Calculated properties

DFT-PBEsol gives HfTiN2 [P2/m] a ΔEf of -1.9 eV/atom. revPBE+D3(BJ) gives GaAlP₂ [Cm, no. 8] (remark: doubtful: it includes the strain energy of another functional's geometry) a ΔEf of -0.4 eV/atom. MACE-MPA-0 (machine-learned potential) predicts that Ru₂TaNbO₈ [Immm, no. 71] has a ΔEf of -2.0 eV/atom. MACE-MPA-0 (machine-learned potential) gives a 2D form of Sn₃S₂Se₄ [Cm, no. 8] (1L nanosheet) (remark: doubtful: it includes the strain energy of another functional's geometry) a ΔEf of -0.4 eV/atom. DFT (r2SCAN) gives a sheet of SnGeTeSe (remark: doubtful: it includes the strain energy of another functional's geometry) a ΔEf of -0.1 eV/atom. rSCAN predicts that WTeMo₂O₁₂ [I4mm, no. 107] (remark: doubtful: it includes the strain energy of another functional's geometry) has a ΔEf of -1.8 eV/atom. DFT-PBEsol predicts that CaMg2 [P63/mmc] has a ΔEf of -0.1 eV/atom. In experiments on it, the formation enthalpy is -40.2 kJ/mol, or -0.139 eV/atom (Laves phase, 298 K, Sn solution calorimetry). SevenNet-l3i5 (machine-learned potential) predicts that Bi₂InSbTe₆ [Cm, no. 8] (remark: doubtful: it includes the strain energy of another functional's geometry) has a ΔEf of -0.2 eV/atom. DFT-PBE predicts that a sheet of VCrBr3Cl3 (remark: doubtful: it includes the strain energy of another functional's geometry) has a ΔEf of -1.1 eV/atom. DFT-PBEsol predicts that Pb4TeSSe2 [I4/mmm] has a ΔEf of -0.5 eV/atom. DFT-PBEsol gives wurtzite gallium antimonide [P6₃mc, no. 186] a ΔEf of -0.1 eV/atom. Measurements on GaSb (F-43m) find a formation enthalpy of -41.9 kJ/mol. AM05 gives Nb₃AsP₂ [Imm2, no. 44] (remark: doubtful: it includes the strain energy of another functional's geometry) a ΔEf of -1.0 eV/atom. DFT-PBEsol predicts that HfCoB [P6̄2m, no. 189] has a ΔEf of -0.7 eV/atom. DFT-PBEsol predicts that Ag₃PS₄ (silver tetrathiophosphate) [Pmn2₁, no. 31] has a ΔEf of -0.2 eV/atom. DFT-PBE gives Ta₃Ge₄Si₂ [C222, no. 21] (remark: doubtful: it includes the strain energy of another functional's geometry) a ΔEf of -0.3 eV/atom. DFT-PBEsol predicts that α-LiFeO2-type lithium indium oxide has a ΔEf of -1.8 eV/atom. r2SCAN+D3(BJ) predicts that CsTlClI [P4mm, no. 99] (remark: doubtful: it includes the strain energy of another functional's geometry) has a ΔEf of -1.6 eV/atom. WC gives Li₃Ga₂AlSO₅ [P1, no. 1] a ΔEf of -2.0 eV/atom. DFT (LDA) gives Cs2Ga2Br3Cl3 [Fmm2] (remark: doubtful: it includes the strain energy of another functional's geometry) a ΔEf of -1.7 eV/atom. DFT-PBE gives TaNbMo2O8 [P-1] a ΔEf of -2.1 eV/atom. rSCAN gives Ga₂TeSe [R3m, no. 160] (remark: doubtful: it includes the strain energy of another functional's geometry) a ΔEf of -0.5 eV/atom. SevenNet-l3i5 (machine-learned potential) predicts that Ba₆GaBiO₂ [P4/mmm, no. 123] has a ΔEf of -1.4 eV/atom. DFT (r2SCAN) predicts that GeScBiTe₄ [I4̄m2, no. 119] has a ΔEf of -0.5 eV/atom. DFT (r2SCAN) gives Sr₂HfRuO₆ [I4/m, no. 87] (remark: doubtful: it includes the strain energy of another functional's geometry) a ΔEf of -2.8 eV/atom. DFT-PBEsol gives Ag₅CuSn₂ [P2₁/m, no. 11] a ΔEf of 0.0 eV/atom. SevenNet-l3i5 (machine-learned potential) gives TiGe₂O₆ [C2/c, no. 15] a ΔEf of -2.1 eV/atom. r2SCAN+D3(BJ) predicts that InGaS₂ [R3m, no. 160] has a ΔEf of -0.7 eV/atom. DFT-PBEsol gives SnGeSi₄ [P1̄, no. 2] a ΔEf of 0.1 eV/atom. DFT (LDA) gives HfTiO₄ (hafnium titanate) [Pc, no. 7] (remark: doubtful: it includes the strain energy of another functional's geometry) a ΔEf of -3.7 eV/atom. In experiments on HfTiO4 (orthorhombic alpha-PbO2 type, disordered, Pbcn), the formation enthalpy is -2034 kJ/mol (powder, 298 K, oxide-melt solution calorimetry with tabulated oxide enthalpies). revPBE predicts that K₅AuAs₂ [P6₃/mmc, no. 194] has a ΔEf of -0.4 eV/atom. PW91 predicts that LiAgBa₂F₆ [Fm3̄m, no. 225] has a ΔEf of -3.0 eV/atom. DFT-PBE gives NaBiO₂ [I4₁/amd, no. 141] a ΔEf of -1.3 eV/atom.